When orthorhombic AgAu4PdSn2 in Pmm2 is calculated with DFT-PBEsol, the formation energy is -0.12 eV/atom. When Ca2SnGeO6 in I4/m is calculated with DFT-HSE06, the onset of strong absorption (10 per μm) is 5.332 eV, the reflectance at 589 nm is 9.356 %, the refractive index at 589 nm is 1.881, the extinction coefficient at 589 nm is 0.000, the refractive index at 193 nm is 2.096 and the extinction coefficient at 193 nm is 0.237. We ran MACE-MPA-0 (machine-learned potential) on tetragonal Mn2Fe5Ni in P4mm and found that its elastic constant C44 is 116.8 GPa, its Poisson's ratio (Hill average) is 0.282, its longitudinal speed of sound in a polycrystal is 5.252 km/s, its transverse speed of sound in a polycrystal is 2.896 km/s and its elastic Debye temperature is 422.8 K. We ran PET-OMAD-S (machine-learned potential) on magnesium metasilicate post-perovskite and found that its volume is 8.2 Å³/atom. Measurements on MgSiO3 (Pbca) find a volume of 10.39 Å³/atom (diffraction). When hexagonal Mg6NiGa2 in P-62m is calculated with DFT-HSE06, the bulk modulus is 51 GPa. When orthorhombic tin monotelluride in Pnma (+2.4% biaxial strain in the (100) plane) is calculated with rev-vdW-DF2, the computed smallest direct gap is 0.492 eV. When unstrained SnTe (NaCl type, Fm-3m) is measured, the band gap is 0.18 eV (at L). When tetragonal TaNi3AlGa in P4mm is calculated with PET-OMat-S (machine-learned potential), the lowest optical phonon at the zone centre (negative if imaginary) is 99.24 cm⁻¹. When orthorhombic Zn5CuSiO8 in Immm is calculated with SevenNet-0 (machine-learned potential), the lowest optical phonon at the zone centre (negative if imaginary) is 27.03 cm⁻¹.